Simulation summary

Task: estimate the r2SCAN result for Rh₃Te₂ in Cmcm.
Answer: average phonon frequency of the Rh atoms 130 cm-1 and average phonon frequency of the Te atoms 136 cm-1

Task: estimate the r2SCAN with spin–orbit coupling result for electron transport in zinc-blende GaSb in F4̄3m (remark: The undoped crystal's own electrons and holes change the coefficient by 10 μV/K or more up to 10¹⁸ per cm³ at 600 K and up to 10¹⁹ at 900 K, and the second set's often at heavier doping and lower temperature too. Those values hang on the gap, and on giving electrons and holes the same relaxation time. r2SCAN usually makes a gap too narrow. HSE06 gives these bands a gap of 0.66 eV).
Answer: (PF/τ)_max (300 K) 13 ×10¹⁰ W/(m K² s), (PF/τ)_max (600 K) 41 ×10¹⁰ W/(m K² s) and (PF/τ)_max (900 K) 91 ×10¹⁰ W/(m K² s)

Q: What does r2SCAN+rVV10 give for MgZnSe₂ in Pmn2₁?
A: The u_rms(Mg) along a at 298 K is 0.126 Å, the rms vibrational amplitude of Mg in the b direction at 298 K is 0.122 Å, the Mg c-axis RMS displacement at 298 K is 0.130 Å, the u_rms(Zn) along a at 298 K is 0.122 Å, the rms vibrational amplitude of Zn in the b direction at 298 K is 0.125 Å and the Zn c-axis RMS displacement at 298 K is 0.121 Å.

Q: What does r2SCAN give for K3Tl3SnO8 in R-3m (remark: without LO-TO splitting)?
A: The ω_max(Γ) is 530 cm-1.

Task: estimate the r2SCAN+rVV10 result for Tl₂CdBr₄ in Pbam (remark: without LO-TO splitting).
Answer: ω_max(Γ) 172 cm-1

Q: What does r2SCAN give for LaPt₂Zn₂ in I4/mmm?
A: The unscreened plasma energy ħω_pl is 5.2 eV, the rms Fermi velocity √⟨v_F²⟩ is 0.70 ×10⁶ m/s, the total DOS at the Fermi level (both spins) is 0.41 per eV per atom, the λe-ph is 0.49, the electron-phonon coupling parameter for transport is 0.47 and the energy below which phonons contribute 50% of the transport coupling constant λtr is 7.0 meV.

Task: estimate the r2SCAN result for RbNdP₄O₁₂ in C2/c.
Answer: static εr 7.0

Task: estimate the r2SCAN result for the Nb 3d XPS peak of BaNb₄O₆ in P4/mmm (reference: niobium, in space group 229).
Answer: binding energy with respect to EF 204.16 eV, core-level binding energy shift 1.86 eV, initial-state CLS 1.81 eV and final-state contribution to the core-level shift 0.05 eV

Q: What does r2SCAN give for InNb₃(PO₄)₆ in R3?
A: The computed energy gap is 3.52 eV.

Task: estimate the r2SCAN+rVV10 and r2SCAN result for cubic BaCl2 in Fm-3m.
Answer: Fröhlich polaron constant α of conduction electrons 4.65, electron-polaron binding energy Eb 130 meV, electron polaron effective mass 3.1 m_e, Frohlich coupling strength for holes 6.32 and average energy of the polar longitudinal-optic modes 26 meV

Q: What does r2SCAN give for zinc-blende CuBr?
A: The largest longitudinal piezoelectric stress constant is 0.32 C/m2, the longitudinal piezoelectric d constant maximised over direction is 9.4 pC/N, the largest shear component of the piezoelectric strain tensor is 16.4 pC/N, the absolute hydrostatic piezoelectric constant dh is 0.0 pC/N, the highest longitudinal piezoelectric coefficient g is 137 mV m/N and the largest electromechanical coupling k_t² is 2.1 %.

Q: What does r2SCAN with spin–orbit coupling give for electron transport in ZnBeS₂ in Pmn2₁?
A: The peak relaxation-time-normalized power factor at room temperature with S at least 100 μV K⁻¹ in absolute value is 3.9 ×10¹⁰ W/(m K² s) and the peak relaxation-time-normalized power factor at 600 K with S at least 100 μV K⁻¹ in absolute value is 21 ×10¹⁰ W/(m K² s).

Q: What does r2SCAN give for BaBe₂(BO₃)₂ in Fddd (at T = 300 K)?
A: The single-grain lattice thermal conductivity κl (a axis, 100 nm grain) is 2.9 W/mK, the grain-interior phonon thermal conductivity parallel to b at 100 nm grain size is 2.4 W/mK and the c-axis lattice thermal conductivity of a single 100 nm grain is 5.4 W/mK.

Q: What does r2SCAN give for ZrVP in Pnma?
A: The plasma frequency along the a axis is 2.9 eV, the plasma frequency along the b axis is 2.5 eV and the ωp (E ∥ c) is 2.8 eV.

Q: What does r2SCAN give for LaZnAsO in R3̄m?
A: The upper limit of the phonon spectrum is 525 cm-1, the zone-center wavenumber νLO of the highest longitudinal mode is 525 cm-1, the phonon band centre is 190 cm-1, the ΘD from the first moment of the phonon DOS is 365 K, the maximum phonon gap width Δω_max is 0 cm-1 and the energy of zero-point lattice vibrations is 35.4 meV atom⁻¹.

Q: What does r2SCAN give for NaGaSiO₄ in P6₃?
A: The frequency of the most intense Raman mode is 464 cm-1, the percentage contribution of the strongest mode to the total integrated Raman intensity is 56, the Raman scattering efficiency S of the strongest mode is 70 ×10⁻⁹ per cm per sr, the total Raman scattering efficiency S is 130 ×10⁻⁹ per cm per sr and the average ion-clamped dielectric constant is 2.57.

Task: estimate the r2SCAN result for Cu₂B₂Se₃S in C2 (remark: without LO-TO splitting).
Answer: ω_max(Γ) 614 cm-1

Task: estimate the r2SCAN+U result for V(SeO₃)₂ in P2₁/c.
Answer: averaged V self-IFC 368 N/m, averaged Se self-IFC 495 N/m and averaged O self-IFC 236 N/m

Task: estimate the r2SCAN+U and HSE06 result for ScAlV₂O₆ in P1.
Answer: largest longitudinal piezoelectric stress constant 1.42 C/m2, longitudinal piezoelectric d constant maximised over direction 6.6 pC/N, largest shear component of the piezoelectric strain tensor 10.8 pC/N, absolute hydrostatic piezoelectric constant dh 1.4 pC/N, highest longitudinal piezoelectric coefficient g 47.4 mV m/N and largest electromechanical coupling k_t² 4.3 %

Task: estimate the r2SCAN result for CuBSeS in Cc.
Answer: average energy of the polar longitudinal-optic modes 56 meV

Q: What does r2SCAN give for Mg₂TaN₃ in C2/c (at T = 300 K)?
A: The 50% thermal conductivity accumulation frequency at 100 nm grain size is 95 cm-1 and the 90% thermal conductivity accumulation frequency at 100 nm grain size is 293 cm-1.

Q: What does r2SCAN give for HoSF in P4/nmm (at 300 K)?
A: The lattice thermal conductivity along the a axis is 5.5 W/mK, the κ_lat (b axis) is 5.5 W/mK and the κL,c is 4.3 W/mK.

Q: What does r2SCAN give for Ag2Mo3Te3O16 in C2?
A: The atomic volume is 14.3 A^3/atom.
Measurements on it find a volume of 14.22 Å³/atom (293 K, diffraction).

Q: What does r2SCAN+U and HSE06 give for Ba3CaMo2O9 in C2 (remark: signs depend on the cell's orientation)?
A: The e14 is -0.18 C/m2, the e16 is -0.45 C/m2, the e21 is -0.96 C/m2, the e22 is -0.57 C/m2, the e23 is -1.18 C/m2 and the e25 is -0.02 C/m2.

Task: estimate the r2SCAN result for Ba(AsF₆)F in P1̄.
Answer: rms vibrational amplitude of barium along a single axis at T = 0 K 0.041 Å, rms vibrational amplitude of arsenic along a single axis at T = 0 K 0.041 Å and rms vibrational amplitude of fluorine along a single axis at T = 0 K 0.069 Å

Task: estimate the r2SCAN result for HfTiN2 in P4/mmm.
Answer: phonon energy ħω below which 50% of the resistivity ρ(77 K) arises 16 meV

Q: What does r2SCAN+U give for BaCrF₄ in I4/mcm (remark: without LO-TO splitting)?
A: The ω_max(Γ) is 471 cm-1.

Q: What does PBEsol+U give for MgMnTi(PO4)3 in Cc (remark: signs depend on the cell's orientation)?
A: The piezoelectric coefficient d31 is 1.0 pC/N, the piezoelectric coefficient d32 is -1.0 pC/N, the piezoelectric coefficient d33 is 1.0 pC/N and the piezoelectric coefficient d35 is -0.9 pC/N.

Q: What does r2SCAN give for Ga₃PSe₃ in Pmn2₁ (at T = 600 K)?
A: The percentage ratio of third-order to harmonic forces under classical thermal sampling is 24, the Γ_4ph as a percentage of Γ_total for heat-carrying phonons is 22 and the percentage contribution of tunneling to thermal conductivity is 4.

Q: What does r2SCAN give for SrGe7P12 in R-3?
A: The rms vibrational amplitude of strontium along a single axis at T = 298 K is 0.347 Å, the rms vibrational amplitude of germanium along a single axis at T = 298 K is 0.088 Å and the rms vibrational amplitude of phosphorus along a single axis at T = 298 K is 0.091 Å.

Task: estimate the r2SCAN result for BaO₂ in Pnma.
Answer: rms vibrational amplitude of barium along a single axis at T = 0 K 0.037 Å and rms vibrational amplitude of oxygen along a single axis at T = 0 K 0.069 Å

Task: estimate the r2SCAN result for CuSeO₄ in P1̄.
Answer: upper limit of the phonon spectrum 914 cm-1, zone-center wavenumber νLO of the highest longitudinal mode 908 cm-1, phonon band centre 394 cm-1, ΘD from the first moment of the phonon DOS 756 K, maximum phonon gap width Δω_max 258 cm-1 and energy of zero-point lattice vibrations 73.3 meV atom⁻¹